Computed values

Calculations on tetragonal Cu4 Ga1 Nb1 O8 (I-4m2) with HSEsol yield a magnetization M of 0.3 μ_B/atom. With HSE06@PBE, we obtain for InAlP2 (P3m1) (+3% uniaxial strain along [1-100], other dimensions held) a computed E_gap of 1.7 eV. Measurements on Al0.5In0.5P (alloy, F-43m) find a smallest direct gap of 2.69 eV (film, 5 K). With PBEsol, we obtain for VZr (Pm-3m) (+2.4% uniaxial strain along [001]) a maximum atom-resolved spin moment of 1.651 μB, a strain energy per atom of 2.654 meV atom⁻¹ and a stress along the uniaxial loading direction (positive for tension) of 1.975 GPa. Calculations on rhombohedral Al1 B2 N3 (R32) (at 2 GPa) with HSE06 yield a computed minimum vertical band gap of 3.368 eV. Calculations on orthorhombic Co1 Se4 V1 (Cmmm) (at 7.5 GPa) with LDA yield an electronic DOS in a window of about ±0.2 eV centered on the Fermi energy of 0.703 states/eV per atom. Calculations on monoclinic Al1 Cu3 In2 O6 (C2/m) (+1.5% isotropic strain within the (010) plane) with PBEsol yield a distance from indium to the furthest atom in its first coordination sphere of 2.203 Å and an εzz (z normal to the (010) plane) of -1.332 %. Calculations on tetragonal Cu2 N1 Ni2 (P4/mmm) (under uniaxial strain of -0.8% in the [110] direction) with PBE yield a maximum atom-resolved spin moment of 0.265 μB. With PBEsol, we obtain for orthorhombic Nb1 Si8 Ta1 Ti2 V4 (Amm2) (under uniaxial strain of -2.4% in the [100] direction) an electronic DOS in a window of about ±0.4 eV centered on the Fermi energy of 0.622 states/eV per atom, a strain energy per atom of 1.561 meV atom⁻¹ and a stress along the uniaxial loading direction (positive for tension) of -1.210 GPa. With PBEsol, we obtain for CeYIr6B4 (P6/mmm) a magnetization M of 0.0 μ_B/atom. Calculations on rhombohedral B1 Ga1 P2 (R3m) (under uniaxial strain of -0.5% in the [0001] direction) with MACE-MPA-0 (machine-learned potential) yield a cell volume per atom of 16 Å³ per atom. Calculations on h-BN (P63/mmc) (started as P63/mmc) with LDA (remark: doubtful: it includes the strain energy of another functional's geometry) yield a formation enthalpy of -1.7 eV/atom. Experimentally, it has a formation enthalpy of -252.3 kJ/mol (hexagonal, 298 K). Calculations on tetragonal Ga1 Ni5 Zn4 (P4/m) (under uniaxial strain of -2.4% in the [001] direction) with LDA yield an electronic DOS in a window of about ±0.2 eV centered on the Fermi energy of 0.471 states/eV per atom. With PBEsol, we obtain for an isolated sheet of Ga1 In1 S1 Se1 (under an in-plane biaxial strain of +0.75%) a strain energy per atom of 0.735 meV atom⁻¹ and a mean in-plane 2D stress (positive = tensile) of 0.601 N/m. With rev-vdW-DF2, we obtain for trigonal Bi1 Ge1 Sb3 Se7 (P3m1) a formation enthalpy of -0.3 eV/atom. With vdW-DF-C09, we obtain for cubic SrTiO3 (Pm-3m) (+2.25% shear strain between [110] and [001]) a strain energy per atom of 2.251 meV atom⁻¹ and a τ_shear of 2.704 GPa. With PBE+U, we obtain for Cu8VO6 (P63cm) a magnetization M of 0.1 μ_B/atom. Calculations on tetragonal In1 K1 O6 Ti2 (I-42m) (at 4 GPa) with PBE yield a CBM effective mass of 0.47 m0. Calculations on orthorhombic Si1 Sn1 (Fmmm) with GFN1-xTB (tight binding) (remark: doubtful: it relaxed to a cell whose proportions differ from the given one's by over 8%) yield a frequency of the lowest Γ-point optical mode (negative values denote imaginary frequencies) of -41.65 cm⁻¹. With HSE06@PBE, we obtain for orthorhombic Al2 As3 Ga1 (Imm2) a computed E_gap of 2.1 eV. Calculations on trigonal sulfur (P3_121) with PBE0+D4+SOC yield a computed E_gap of 3.7 eV. Experimentally, S (Fddd) has a band gap of 2.5 eV. Calculations on CaZrO3 (Pnma) (on the lattice of CrZrO3) with r2SCAN yield a mean nearest-neighbour distance of 2.042 Å and an average nearest-neighbor distance at the 4-coordinate Ca site of 2.119 Å. Calculations on trigonal S1 Se1 Ti1 (P-3m1) with PBE+D3(BJ) yield a formation enthalpy of -1.1 eV/atom. Calculations on an isolated sheet of Hf1 S3 Se1 Sn1 (uniaxial strain of -0.8% in the sheet plane, transverse to the shortest primitive vector) with HSE06 yield an E_vac − E_CBM of 6.0 eV. With PBE, we obtain for trigonal C8 Si7 Sn1 (P3m1) a harmonic mean of the directional hole effective masses of 0.618 m0. Calculations on RbLiSO (P3m1) with r2SCAN0 yield a computed minimum vertical band gap of 2.932 eV. Calculations on trigonal S1 Se5 Sn2 Ti1 (P3m1) (under uniaxial strain of +1.5% in the [11-20] direction) with LDA yield a strain energy per atom of 1.574 meV atom⁻¹ and a stress along the uniaxial loading direction (positive for tension) of 1.555 GPa. With r2SCAN+rVV10, we obtain for hexagonal Mo1 Te4 V1 (P-6m2) (same cell size and shape as TaMoTe4) a magnetization M of 0.2 μ_B/atom. Calculations on rhombohedral Mg2 O6 Si1 Ti1 (R3) (+1.6% isotropic strain within the (10-10) plane) with r2SCAN yield a cell volume per atom of 10 Å³ per atom. Calculations on trigonal Be3 Cd3 S5 Se1 (P3m1) (under uniaxial strain of +2% in the [0001] direction) with PET-MAD-S 1.6 (machine-learned potential) yield a cell volume per atom of 20 Å³ per atom. Calculations on monoclinic Cd3 Mg2 S1 Te4 (Cm) (under uniaxial strain of -2.4% in the [010] direction) with HSE06@PBE yield a computed E_gap of 1.7 eV. Calculations on hexagonal As2 Au1 Co2 Ni1 (P-62m) with PET-OMat-S (machine-learned potential) yield a formation enthalpy of 0.2 eV/atom. Calculations on orthorhombic C2 Ta1 W1 (Pmm2) with LAK yield a formation enthalpy of -0.1 eV/atom.